Computed values

| crystal | symmetry | system | experiment | method | volume per atom [Å^3/atom] |
|---|---|---|---|---|---|
| orthorhombic RuPdNi2B2 | Fmm2 | - | - | DFT (r2SCAN) | 10.1 |
| ε1-Cu3Ge | Pmmn | uniaxial strain ε = +1.6% along [010] | - | DFT (r2SCAN) | 12.4 |
| tetragonal HfPd | P4/nmm | ε_biax = +3% in the (110) plane | - | PET-OMat-S (machine-learned potential) | 19.1 |
| tetragonal Ti2Ir2Co2MgGa | P-4m2 | - | - | r2SCAN+rVV10 | 13.6 |
| TaCu3Al2 | P63/mmc | - | - | GAM | 14.1 |
| monoclinic Sc3AlN4 | C2/m | - | - | DFT (r2SCAN) | 10.7 |
| orthorhombic Ag2HgGeTe4 | Pmn21 | - | - | DFT (r2SCAN) | 32.2 |
| W2MoSe6 | P-6m2 | at 0.5 GPa | - | PET-OMat-S+D3(BJ) (machine-learned potential) | 20.2 |
| hexagonal LuCo3CuC | P6/mmm | - | - | DFT (r2SCAN) | 11.7 |
| rhombohedral NaHF2 | R-3m | - | volume 11.98 Å³/atom (diffraction) | LC-ωPBE | 12.1 |
| rhombohedral SbAlO3 | R3m | - | - | DFT (r2SCAN) | 11.3 |
| Au2AlInS4 | P2221 | - | - | PET-MAD-S 1.6 (machine-learned potential) | 22.7 |